Calculated properties

revTPSS run on TiWTa2O8 (Pm, No. 6) finished: volume = 11.5 Å³ per atom
rev-vdW-DF2 run on MoNbS3Se (P3m1, No. 156), at 2 GPa finished: volume = 18.8 Å³ per atom
GGA-PBE run on TaWMo2 (P2/m), -1% biaxial strain in the (001) plane finished: volume = 16.3 Å³ per atom
MACE-MPA-0 (machine-learned potential) run on NbSe2F (Amm2, No. 38) finished: volume = 27.7 Å³ per atom
GGA-PBEsol run on C15 Zn2Hf (Fd-3m, No. 227) finished: volume = 15.8 Å³ per atom [observed: volume 16.34 Å³/atom (diffraction)]
GGA-PBE run on Tl13Cr4Sb4 (I-4m2, No. 119) finished: volume = 29.2 Å³ per atom
r²SCAN run on ScGaAl2N4 (Cm), -1.5% uniaxial strain along [010] finished: volume = 11.6 Å³ per atom
rev-vdW-DF2 run on Sn3As4 (I-43d, No. 220) finished: volume = 28.6 Å³ per atom